First-principles data

crystal, space group, case, method, remark, result, measured
α-GeS, -, "+5.4% shear, axes [100] and [010]", r²SCAN+rVV10, -, harmonic average of the effective mass of holes over crystal directions 0.952 mₑ; strain energy per atom 4.518 meV/atom; tangential stress 1.252 GPa, "unstrained GeS (orthorhombic layered, Pnma): hole mass 2.44 m_e (along c, 77 K, ARPES)"
tetragonal Ti3In, I4/mmm, -, MS-PBEl, -, density of electronic states g(E) within roughly 0.2 eV on either side of the Fermi level 0.837 states/eV per atom; average v_F 2.617 10⁵ m/s, -
CCl3F3Ge, C2/m, -, r²SCAN+D3(BJ), doubtful, harmonic average of the effective mass of holes over crystal directions 4.574 mₑ, -
tetragonal Sc5FeAg4, P4/mmm, -, r2SCAN, -, "mass per unit volume 6.279 g/cm3; mean NN distance 2.879 angstrom; unit-cell edge length a 3.277 angstrom; lattice parameter c 17.54 angstrom; ⟨d_NN⟩ (Fe site, 8-fold coordination) 2.741 angstrom", -